First-principles data

We ran DFT (PBEsol) on InGa4YN6 [P3m1] (ε_biax = -1% in the (0001) plane) and found that its volume is 12.9 Å³/atom.

We ran DFT (PBEsol) on In4GaPAs4 [R3m] (+2.4% axial strain in the [0001] direction) and found that its mean transverse strain is -0.532 %.

When BiInS2Te [Imm2] is calculated with DFT (PBE), the mean electron mass is 0.91 m_e.

When breithauptite (NiSb) (ε_biax = +2% in the (0001) plane) is calculated with DFT (PBE), the volume is 18.1 Å³/atom. Experimentally, unstrained NiSb (P63/mmc) has a volume of 17.28 Å³/atom (diffraction).

When Mg3Zn5O8 [Pm] (Pm-ordered, unlike-pair fraction 54%) is calculated with SevenNet-l3i5 (machine-learned potential), the energy relative to the Pm order with 46% unlike pairs is 0.682 meV/atom.

We ran PET-OMat-S (machine-learned potential) on spinel CdCr2S4 [Fd-3m] ((001) biaxial strain, ε_∥ = +2.25%, ε_⊥ = 0) (remark: without LO-TO splitting) and found that its top optical phonon is 349 cm-1. In experiments on unstrained CdCr2S4 (cubic spinel, Fd-3m), the highest zone-centre phonon is 396 cm⁻¹ (single crystal, Raman scattering).

We ran PBE+D2 on Heusler MnCo2Sb [Fm-3m] (remark: doubtful) and found that its density of states within about 0.2 eV of the Fermi level is 0.308 states/eV per atom and its spin polarisation near the Fermi level is 51.32 %.

We ran DFT (PBEsol) on TiGe3O8 [C2/m] (ε_biax = -1% in the (010) plane) and found that its volume is 9.6 Å³/atom.

We ran DFT (PBEsol) on Ba2TiSnO6 [P4/mmm] ((001) biaxial strain, ε_∥ = -1.5%, ε_⊥ = 0) (remark: doubtful) and found that its energy relative to the unstrained cell is 8.194 meV/atom.

When Ni5Ga2Al3 [P4/mmm] is calculated with PET-OMat-S (machine-learned potential) (remark: without LO-TO splitting), the top optical phonon is 347 cm-1.

We ran r2SCAN meta-GGA on AgV2Sb3 [P-4m2] (using the AgHf2Sb3 cell parameters) (remark: doubtful) and found that its density of states within about 0.2 eV of the Fermi level is 0.654 states/eV per atom and its spin polarisation near the Fermi level is 25.79 %.

When Zn2SiGeP4 [Pc] is calculated with B3LYP, the theoretical smallest direct gap is 2.683 eV.

We ran DFT (PBEsol) on SrNbO3 [Pm-3m] (at a pressure of 20 GPa) and found that its volume is 11.9 Å³/atom. In the lab, SrNbO3 (Pnma) at ambient pressure shows a volume of 13.07 Å³/atom (diffraction).

We ran LDA (VWN) on PtS2 [P-3m1] and found that its theoretical band gap is 0.00 eV. Measurements on it find a band gap of 0.95 eV (layer-type structure).

We ran r2SCAN meta-GGA on Sc3AlN4 [I4/mmm] (-0.5% biaxial strain in the (001) plane) and found that its energy relative to the unstrained cell is 0.860 meV/atom and its mean in-plane stress, positive in tension is -2.268 GPa.

We ran DFT-LDA on GeSi2N4 [R3m] (ε_biax = +1.2% in the (11-20) plane) and found that its volume is 8.9 Å³/atom.

When wurtzite LiBr is calculated with DFT (PBEsol), the energy relative to the rocksalt structure is 15.24 meV/atom.

We ran DFT (PBE) on Cu2InGaO4 [P-3m1] (+2.4% biaxial strain in the (10-10) plane) and found that its energy relative to the unstrained cell is 11.95 meV/atom and its mean in-plane stress, positive in tension is 6.073 GPa.

We ran HSE06 hybrid DFT on Cu2O [R-3m] (+2.4% axial strain in the [1-100] direction) and found that its theoretical band gap is 2.65 eV. Experiment gives unstrained Cu2O (cuprite, Pn-3m) a band gap of 2.17 eV (single crystal, 1.2 K, optical absorption).

When NaSb3O9 [P6/mmm] is calculated with DFT (PBEsol), the volume is 14.9 Å³/atom.

We ran PBE+D3 on 6H-SiC [P6_3mc] and found that its elastic constant C33 is 540.9 GPa, its elastic constant C44 is 161.4 GPa, its Poisson's ratio (Hill average) is 0.167, its Vickers hardness (empirical estimate) is 28.32 GPa, its longitudinal speed of sound in a polycrystal is 12.14 km/s and its transverse speed of sound in a polycrystal is 7.674 km/s. In the lab, SiC (P63mc) shows a C33 of 564 GPa (6H, 300 K, ultrasonic resonance), a C44 of 163 GPa (6H), a Poisson's ratio of 0.17 (6H), a Knoop hardness of 2480 kgf/mm² (6H) and a longitudinal speed of sound of 13260 m/s (6H, 300 K). In the lab, SiC (phase not stated) shows a transverse speed of sound of 7220 m/s (ceramic, sintered plate, average of nine points, ultrasonic pulse-echo).

When MgLu2O4 [I4/mmm] is calculated with DFT (PBE), the density is 8.950 g/cm³, the lattice constant a is 3.759 Å, the lattice constant c is 11.51 Å and the mean distance from the Lu site to its 9 nearest neighbours is 2.523 Å.

We ran PBE+D3 on InAlAsN [Pmm2] (+1.5% biaxial strain in the (001) plane) and found that its mean Fermi velocity is 7.306 10⁵ m/s.

When cubic SrHfO3 [Pm-3m] is calculated with r2SCAN meta-GGA (remark: doubtful), the hole mass (harmonic mean over directions) is 1.260 m_e.

We ran PW91 on SnGeSi2O8 [P1] (ε_biax = +1.2% in the (001) plane) and found that its theoretical smallest direct gap is 2.761 eV.

When PbBr2 [Cmce] (ε_biax = -1% in the (001) plane) is calculated with HSE06 hybrid DFT, the theoretical band gap is 3.45 eV. Measurements on unstrained PbBr2 (Pnma) find an optical gap of 3.93 eV (8 K, two-photon excitation spectroscopy).

We ran HSE06 hybrid DFT on GaIn2Sb2As [P3m1] and found that its theoretical band gap is 0.00 eV.

We ran PET-OMat-S (machine-learned potential) on Ta2MoLi [Fm-3m] and found that its volume is 16.4 Å³/atom.

We ran DFT (PBEsol) on Ga4SbP3As2 [Cm] and found that its energy of formation is -0.14 eV/atom.

We ran SevenNet-0 (machine-learned potential) on Cs2AgBiCl6 double perovskite [Fm-3m] and found that its energy of formation is -1.44 eV/atom.

We ran DFT (PBEsol) on a sheet of PbS and found that its ionization energy is 4.41 eV.

We ran SevenNet-l3i5 (machine-learned potential) on antiperovskite Cu3PdN ((110) biaxial strain, ε_∥ = +3%, ε_⊥ = 0) and found that its energy relative to the unstrained cell is 21.82 meV/atom and its mean in-plane stress, positive in tension is 9.296 GPa.